Sc6AsP4Bi in C2/m
functional: DFT-PBEsol
enthalpy of formation: -1.34 eV/atom

TiMnFe4 in F-43m, no. 216, +3.38% shear strain between [001] and [110]
functional: DFT-r2SCAN
remark: doubtful
net magnetic moment μ: 1.90 Bohr magnetons per atom

Ir4As4Te3Se in R3
functional: DFT-HSE06
cell volume per atom: 19.1 Å^3/atom

Sr5Bi2OTe in P4/mmm, no. 123
functional: DFT-HSE06
enthalpy of formation: -1.66 eV/atom

RuCo2NiAl2 in P3m1, no. 156
functional: DFT (LDA)
remark: doubtful
cell volume per atom: 11.3 Å^3/atom

BaTiO3 in I4/m, no. 87
functional: DFT-r2SCAN
hole eff. mass (directional harmonic avg.): 2.243 m0

C4O2Se4 in P21/c, no. 14
functional: MACE-MPA-0+D3(BJ) (machine-learned potential)
remark: doubtful: it relaxed to a cell whose proportions differ from the given one's by over 8%
enthalpy of formation: 0.02 eV/atom

Hf2InP in P63/mmc, no. 194
functional: TPSS
remark: doubtful: it includes the strain energy of another functional's geometry
enthalpy of formation: -0.78 eV/atom

W2N3Cl3 in Pm, no. 6
functional: DFT-HSE06
remark: doubtful
hole eff. mass (directional harmonic avg.): 0.757 m0

Lu4ZrSn3O14 in R-3m, no. 166
functional: DFT-HSE06
calculated energy gap: 4.79 eV

orthorhombic SrCuO2, -2% uniaxial strain along [010]
functional: DFT-PBEsol
remark: doubtful
ΔE vs. the undeformed cell: 2.348 meV/atom
longitudinal stress in uniaxial tension (+) or compression (−): -2.799 GPa

PbSnSe2 in P4/mmm, no. 123, on the lattice of PbSnS2
functional: DFT-r2SCAN
mean NN distance: 2.947 Å
mean bond length between the Se site and its 6 nearest neighbours: 2.949 Å

Ba6SnO8 in Fm-3m, no. 225
functional: DFT-r2SCAN
Hill-averaged shear modulus GH: 38.10 GPa
polycrystalline Young's modulus (Hill): 98.51 GPa
C11: 135.7 GPa
C12: 50.96 GPa
C44: 35.50 GPa

H4NiO2F2 in C2/m
functional: rev-vdW-DF2
onset energy of strong light absorption (abs. coeff. 10/μm): 4.879 eV
optical reflectivity at a wavelength of 589 nm: 6.805 %
refractive index at 589 nm: 1.700
extinction coefficient k at 589 nm: 0.080
refractive index at 193 nm: 1.440
extinction coefficient k at 193 nm: 0.410

C7H9N in C2/c, no. 15, at 1.5 GPa
functional: rVV10
remark: without LO-TO splitting
highest optical phonon frequency at Γ: 3086 1/cm

TaAu2 in P6/mmm, no. 191
functional: DFT-HSE06
cell volume per atom: 17.0 Å^3/atom

Co7Sn in Fm-3m, no. 225, +0.8% uniaxial strain along [110]
functional: DFT-PBEsol
mean density of states in a window of roughly ±0.2 eV centred on EF: 1.315 states/eV per atom
degree of spin polarisation around EF: -67.44 %
highest spin magnetic moment among all atomic sites: 1.680 μB
magnetocrystalline anisotropy per atom (positive favours an easy axis over an easy plane): -0.002 meV/atom
MAE per unit volume (positive for easy-axis anisotropy): -0.022 MJ/m³
M_orb for the most magnetic atomic species: 0.073 μB

PuIr3B2 in P6/mmm, no. 191, +0.8% biaxial strain in the (0001) plane
functional: MGGAC
net magnetic moment μ: 0.87 Bohr magnetons per atom

NbAs in I41md, no. 109, -0.75% uniaxial strain along [110]
functional: BEEF-vdW
calculated energy gap: 0.00 eV
expt.: unstrained NbAs (I41md): band gap 0 eV (a metal, no gap)

Rh7Cd in Fm-3m, no. 225
functional: r²SCAN+SOC
calculated energy gap: 0.00 eV

Zr2Si in I4/mcm
functional: DFT-PBEsol
mean density of states in a window of roughly ±0.2 eV centred on EF: 0.511 states/eV per atom

Mg6Si2NF in Fm-3m, no. 225, +0.8% biaxial strain in the (111) plane
functional: DFT-HSE06
cell volume per atom: 15.7 Å^3/atom

La5AgS8 in I-4, no. 82, +1.6% biaxial strain in the (100) plane
functional: DFT-PBEsol
remark: doubtful
hole eff. mass (directional harmonic avg.): 1.079 m0

Ge6SSeTe4 in Cm, no. 8
functional: MACE-MPA-0 (machine-learned potential)
enthalpy of formation: -0.07 eV/atom

CsRb3Gd4Te8 in R-3m
functional: DFT-r2SCAN
cell volume per atom: 38.9 Å^3/atom

KLaSn2O6 in P4/mmm, +1.2% uniaxial strain along [100]
functional: vdW-DF-cx
cell volume per atom: 13.9 Å^3/atom

Zr6Ge2N in P-31m, -1% biaxial strain in the (11-20) plane
functional: MS-B86bl
mean density of states in a window of roughly ±0.2 eV centred on EF: 0.728 states/eV per atom

Pt4Ag3Sn in I4/mmm, no. 139, +2.4% biaxial strain in the (110) plane
functional: SG4
cell volume per atom: 16.4 Å^3/atom

CS2 in Cmce, no. 64, at 2 GPa
functional: rev-vdW-DF2
onset energy of strong light absorption (abs. coeff. 10/μm): 2.638 eV
optical reflectivity at a wavelength of 589 nm: 26.25 %
refractive index at 589 nm: 3.101
extinction coefficient k at 589 nm: 0.000
refractive index at 193 nm: 1.702
extinction coefficient k at 193 nm: 0.268

Zr3Pd4Sb4 in I-42m
functional: PET-MAD-S 1.6 (machine-learned potential)
remark: without LO-TO splitting
highest optical phonon frequency at Γ: 209 1/cm

Tl2CdPbS4 in P4/nbm, no. 125
functional: DFT-HSE06
remark: doubtful: it includes the strain energy of another functional's geometry
energy relative to the ordered I-42m structure: 4.013 meV/atom

Pd8SbP2 in C2/m, no. 12
functional: BEEF-vdW
mean density of states in a window of roughly ±0.4 eV centred on EF: 0.395 states/eV per atom